First-principles data

tetragonal Tl2PdBr2Cl4 in I4/mmm, aluminum substitutional on thallium (Al_{Tl}), 1 in 8 / DD-r2SCANH / computed gap between filled and empty levels 1.210 eV
tetragonal lithium silver aluminum selenide LiAgAl2Se4 in I-42m, mercury substitutional on silver (Hg_{Ag}), 1 in 5 / DFT-HSE06 (remark: doubtful: a missing or small moment may come from starting with too little spin, or none) / computed gap between filled and empty levels 0.000 eV
chalcopyrite GaCuSe2 in I-42d / DFT-PBEsol / computed gap between filled and empty levels 0.122 eV
Ga7N2P5 in I-4m2, Cd substituting for Ga (site 4 of 4), 14.3% Cd / RS-DDH / computed gap between filled and empty levels 0.000 eV
elpasolite FeNaK2F6, neutral sodium vacancy (V_{Na}), 40-atom cell / PBEsol+SOC / computed gap between filled and empty levels 0.000 eV
triclinic Sn5AlGe8Te14 in P1, close pair / DFT-PBEsol / computed gap between filled and empty levels 0.000 eV
monoclinic lead cadmium tin sulfide Pb2CdSn2S5 in C2/m / DFT-PBEsol / computed gap between filled and empty levels 0.099 eV
YAP (AlYO3), palladium substitutional on aluminum (Pd_{Al}), 25% Pd / GW (G0W0 from r2SCAN) / computed gap between filled and empty levels 2.694 eV
monoclinic tantalum sulfide TaS4 in C2/c, antimony substitutional on sulfur (Sb_{S}) (site 4 of 4), 6.25% Sb / HSE06+D3(BJ) / computed gap between filled and empty levels 0.000 eV
monoclinic Ge5Si9C2 in Pm / DFT-HSE06 / computed gap between filled and empty levels 0.130 eV
trigonal Ga4In2P5As in P3m1, silicon substitutional on gallium (Si_{Ga}) (site 2 of 4), 1 in 16 / vdW-DF3-opt1 / computed gap between filled and empty levels 0.000 eV
monoclinic Cd4Mg2S5Se in Cm, neutral magnesium self-interstitial (Mg_{i}), 36-atom cell / DFT-HSE06 / computed gap between filled and empty levels 0.414 eV / largest spin moment on one atom 0.000 μB
monoclinic lead cadmium tin selenide Pb2CdSnSe4 in P2/m, neutral tin antisite on the cadmium site (Sn_{Cd}), 32-atom cell / AM05 / computed gap between filled and empty levels 0.000 eV
β-KP2SbSe6, strontium substitutional on potassium (Sr_{K}), 1 in 4 / PBE0 / computed gap between filled and empty levels 1.558 eV / net spin moment of the cell 1 μB / largest spin moment on one atom 0.342 μB
rhombohedral Ge5Si in R32, tin substitutional on silicon (Sn_{Si}), 1 in 8 / GFN1-xTB (tight binding) / computed gap between filled and empty levels 0.000 eV
pyrite-type PdN2, tantalum substitutional on palladium (Ta_{Pd}), 1 in 16 / DFT-HSE06 / computed gap between filled and empty levels 0.000 eV
triclinic Sn2GeSi2 in P1, neutral germanium vacancy (V_{Ge}) (next to 1 Si and 3 Sn), 30-atom cell / DFT-PBEsol / computed gap between filled and empty levels 0.000 eV
MgPdCuO4 in Imma, neutral Pd vacancy, 28-atom cell / vdW-DF (remark: doubtful: the moment doesn't fit the electron count, so bands are partly filled on this k-mesh) / computed gap between filled and empty levels 0.000 eV
triclinic cobalt sulfide Co2S25 in P1, middle pair / DD-PBE0 / computed gap between filled and empty levels 0.965 eV
Si7Ge2Sn5 in P1 / vdW-DF-C09 / computed gap between filled and empty levels 0.000 eV
In7GaSb8 in Pmm2, neutral Ga-on-Sb antisite (site 2 of 6), 32-atom cell / r2SCAN+D3(BJ)-ATM / computed gap between filled and empty levels 0.000 eV
orthorhombic Pb2SSe in Pmmm / DFT-PBEsol / computed gap between filled and empty levels 0.131 eV / computed widest gap near the Fermi level 0.311 eV; vs experiment: PbS0.5Se0.5 (alloy, Fm-3m): band gap = 0.33 eV (300 K)
trigonal MoW3S4Se2Te2 in P3m1, neutral sulfur vacancy (V_{S}) (site 4 of 4), 36-atom cell / DFT-HSE06 / computed gap between filled and empty levels 0.055 eV
3R beta-CuCNS in R3m, Te substituting for N, 1 in 13 / vdW-DF2 (remark: doubtful: differences from other cells or methods may come from unequal k-meshes, smearings or other settings) / computed gap between filled and empty levels 0.000 eV
2H-SiC, vanadium substitutional on silicon, 1 in 18 / SCAN0 / computed gap between filled and empty levels 1.889 eV / net spin moment of the cell 1 μB / largest spin moment on one atom 1.054 μB
trigonal thallium manganese aluminum fluoride TlMnAlF6 in P312, neutral hydrogen at an interstitial site (H_{i}), 27-atom cell / DFT-HSE06 / computed gap between filled and empty levels 3.278 eV / net spin moment of the cell 14 μB / largest spin moment on one atom 4.648 μB
monoclinic Nb2AsP in C2, titanium substitutional on niobium (Ti_{Nb}) (site 3 of 5), 1 in 16 / vdW-DF (remark: doubtful) / computed gap between filled and empty levels 0.000 eV
rhombohedral SnGe9Si6 in R3m, neutral silicon vacancy (V_{Si}) (site 4 of 6), 48-atom cell / vdW-DF-cx (remark: doubtful: a label or description may not fit the structure that was computed) / computed gap between filled and empty levels 0.000 eV
orthorhombic Al2CoTeO8 in Cmmm, neutral oxygen vacancy (V_{O}) (next to 2 Al and 1 Te), 24-atom cell / DFT-r2SCAN (remark: doubtful) / computed gap between filled and empty levels 0.311 eV
monoclinic In2BiSbTe6 in Cm, neutral tellurium antisite on the indium site (Te_{In}) (site 2 of 2), 30-atom cell / optB88-vdW / computed gap between filled and empty levels 0.000 eV
orthorhombic In6NP5 in Pmm2 / DFT-PBEsol / computed gap between filled and empty levels 0.000 eV
tetragonal tantalum telluride TaTe4 in P4/mcc, niobium substitutional on tantalum (Nb_{Ta}), 1 in 8 / PBEsol+U / computed gap between filled and empty levels 0.000 eV